Calculated properties

Crystal  Symmetry  Case  Theory  Remark  Result  expt.
Pt₂NiZn  Pmmm  alternating spin-up and spin-down (001) planes  DFT-r2SCAN  -  volume 13.7 Å³ per atom  -
Rh₂ZnPdBi₈  Fmmm  -  DFT-PBEsol  -  density of states within about 0.4 eV of the Fermi level 0.393 states/eV per atom  -
HfTi4W5  P4/mmm  -  TM  -  volume 16.3 Å³ per atom  -
iron(II) oxide  I4/mmm  -  DFT (LDA)  not the ground state  net magnetic moment 0.00 μB per atom  -
vanadyl phosphate  P4₂/mbc  under uniaxial strain of +2% in the [001] direction  vdW-DF3-opt1  -  volume 12.4 Å³ per atom  unstrained VPO5 (Pnma): volume = 11.87 Å³/atom (diffraction)
Ru₄Ag₂CuNi₅  Cm  Cm ordering, 22% unlike pairs  DFT-PBEsol  -  density of states within about 0.4 eV of the Fermi level 1.517 states/eV per atom; spin polarisation near the Fermi level -2.44 %; largest spin moment on one atom 0.356 μB; energy relative to the Cm order with 44% unlike pairs -6.759 meV/atom  -
Ga₂TaSbO₈  Cmmm  12 GPa  DFT-r2SCAN  -  volume 10.3 Å³ per atom  -
HfFe₄Pt  F4̄3m  up-up-down-down spin configuration  DFT-r2SCAN  -  density of states within about 0.2 eV of the Fermi level 1.047 states/eV per atom; largest spin moment on one atom 2.323 μB  -
La₆MoO₁₂  R3̄  -  MS1  -  formation energy -3.34 eV per atom  -
CsClF  I4/mmm  -  BEEF-vdW  -  lowest optical phonon at the zone centre (negative if imaginary) 34.87 cm⁻¹  -
C₆H₈P₂  P2₁/c  -  HSE06+D3  -  density 1.419 g/cm³; mean distance to the nearest neighbour 1.209 Å; lattice constant a 4.852 Å; lattice constant b 6.218 Å; lattice constant c 11.89 Å; β of the conventional cell 112.0 °  -
Nd₂MnIr₂  C2/m  -  DFT-PBEsol  -  formation energy -0.45 eV per atom  -